When Sr6PdZn5 intermetallic (Cmmm) is calculated with r²SCAN, the volume is 28.5 Å³ per atom.

We ran r²SCAN on Y3Rh2Au3 intermetallic (P-62m) and found that its volume is 20.7 Å³ per atom.

When Nb3Ag intermetallic (Cmmm) is calculated with r²SCAN, the volume is 17.8 Å³ per atom.

We ran r²SCAN on YScGa2 intermetallic (Amm2) and found that its volume is 22.0 Å³ per atom.

When C16H15N3O2S (P-1) is calculated with r²SCAN+rVV10, the volume is 9.3 Å³ per atom.

When the calcium indium selenide CaIn2Se4 (Cmcm) is calculated with r²SCAN+rVV10, the volume is 24.6 Å³ per atom.

We ran r²SCAN+U on YbU(PO4)2 (C2) and found that its volume is 12.6 Å³ per atom.

We ran r²SCAN on Fe2Pd8Bi (C2/m) and found that its volume is 15.4 Å³ per atom.

When the lanthanum iron gallium oxide La4FeGa3O12 (P-1) is calculated with r²SCAN+U, the volume is 11.9 Å³ per atom.

We ran r²SCAN on the rubidium neodymium tungsten oxide RbNdW2O8 (C2/c) and found that its volume is 14.1 Å³ per atom.

When Zr2CoIr intermetallic (Amm2) is calculated with r²SCAN, the volume is 17.6 Å³ per atom.

We ran r²SCAN+rVV10 on Cs2Sn2Se5 (C2/c) and found that its volume is 33.2 Å³ per atom.

When the strontium gallium silicide Sr2Ga3Si (Fmmm) is calculated with r²SCAN, the volume is 24.8 Å³ per atom.

When Ba4AlIr2O10 (Cmc21) is calculated with r²SCAN, the volume is 14.6 Å³ per atom.

We ran r²SCAN on NbCoNi2 (P4/mmm) and found that its volume is 11.9 Å³ per atom.

We ran r²SCAN on ScZrCu6 intermetallic (Pmm2) and found that its volume is 14.0 Å³ per atom.

We ran r²SCAN+rVV10 on C11H14ClN3O (P2_1) and found that its volume is 9.0 Å³ per atom.

We ran r²SCAN+rVV10 on the barium yttrium sulfide BaYS2 (R-3m) and found that its volume is 25.6 Å³ per atom.

We ran r²SCAN+rVV10 on CsYMgSe3 (Cmcm) and found that its volume is 30.9 Å³ per atom.

We ran r²SCAN on the cesium actinium neptunium oxide Cs2AcNp3O12 (C2/m) and found that its volume is 18.9 Å³ per atom.

We ran r²SCAN on Ca2Au7Ga (P-4m2) and found that its volume is 21.0 Å³ per atom.

As measured, NbTe2 (C2/m) has a volume of 26.20 Å³/atom (diffraction). We ran r²SCAN+rVV10 on the niobium telluride NbTe2 (P6_3/mmc) and found that its volume is 27.9 Å³ per atom.

We ran r²SCAN on Sr2(PO4)Cl (Pbcm) and found that its volume is 16.7 Å³ per atom.

When the magnesium rhenium fluoride MgReF6 (R-3) is calculated with r²SCAN, the volume is 13.1 Å³ per atom.

We ran r²SCAN on the sodium lanthanum titanium oxide NaLaTi2O6 (Pmn2_1) and found that its volume is 11.5 Å³ per atom.

We ran r²SCAN+rVV10 on C12H8Cl2N4Ni (P21/c) and found that its volume is 11.7 Å³ per atom.

We ran r²SCAN on CaMgAgZn intermetallic (F-43m) and found that its volume is 21.2 Å³ per atom.

When the cerium europium copper silicide CeEuCu4Si4 (P4/mmm) is calculated with r²SCAN, the volume is 16.4 Å³ per atom.

We ran r²SCAN+rVV10 on the strontium bismuth phosphide Sr3BiP (P2_1/c) and found that its volume is 34.8 Å³ per atom.

In experiments on ScGa3 (Pm-3m), the volume is 17.17 Å³/atom (diffraction). When L12 ScGa3 (Pm-3m) is calculated with r²SCAN, the volume is 16.9 Å³ per atom.

We ran r²SCAN on Ag3SiS4 (I-42m) and found that its volume is 21.7 Å³ per atom.

We ran r²SCAN on Y6P2TeSe3 (C2/m) and found that its volume is 24.6 Å³ per atom.